At the DD-r²SCANH with spin-orbit coupling level, orthorhombic Sr3AlAs3 (Cmce, no. 64) shows an excess of the least direct gap over the band gap by DD-r2SCANH of 0.00 eV.
According to r²SCAN, L12 YPt3 (Pm-3m, no. 221) has a volume of 17.2 Å³/atom. In the lab, it shows a volume of 16.84 Å³/atom (diffraction).
At the r²SCAN level, the (112) surface of Hf2Ni3Rh3 (Pmmm) shows a work function of 4.57 eV.
According to r²SCAN+rVV10, a neutral Sb vacancy in LaSbS3 (P21/c) has a change of the net moment by a vacancy of 0.00 μB.
At the r²SCAN level, the (110) surface plane of orthorhombic Rb3Au7 (Cmmm, no. 65) shows a work function of 2.57 eV.
At the r²SCAN+rVV10 level, the (010) surface plane of orthorhombic TlBrCl (Fmm2, no. 42) shows an ionization energy of 7.00 eV.
According to r²SCAN+rVV10, the (100) surface of CaZn2Al2 (I4/mmm) has a work function of 4.09 eV.
At the r²SCAN+rVV10 level, CsCdBr3 (P63/mmc) shows a bulk modulus of 18 GPa.
According to r²SCAN, anti-ThCr2Si2-type La2BiO2 (species: Bi) has an energy to give off solid Bi of 1.52 eV per Bi atom and a mass that the first step gives off as Bi of 13.4 %.
At the r²SCAN level, orthorhombic Rh3Te2 (Cmcm, no. 63) shows a net magnetic moment of 0.00 μB/atom.
According to r²SCAN, a dilute P solute in tetragonal Co6GeSi (P4/mmm, no. 123) has a change of volume by one atom of P of -1.2 Å³.
At the G0W0 with spin-orbit coupling level, Rb2Mg2S3 (C2/m) shows a computed band gap of 4.37 eV.
At the r²SCAN level, chernovite-(Y) (yttrium arsenate) shows a formation energy of -2.61 eV/atom.
At the the study of adsorption in BEEF-vdW (on RPBE's structures) level, the (001) surface plane of tetragonal Hf4PtAg (P4/mmm, no. 123) shows a spread of the adsorption energy of O over BEEF-vdW's ensemble of 0.38 eV.
According to HSE06, Mg2Ta2O7 (P21/c) has a computed band gap of 6.02 eV.
According to r²SCAN, monoclinic CoTh3Te2 (C2/m, no. 12) has a computed band gap of 0.00 eV.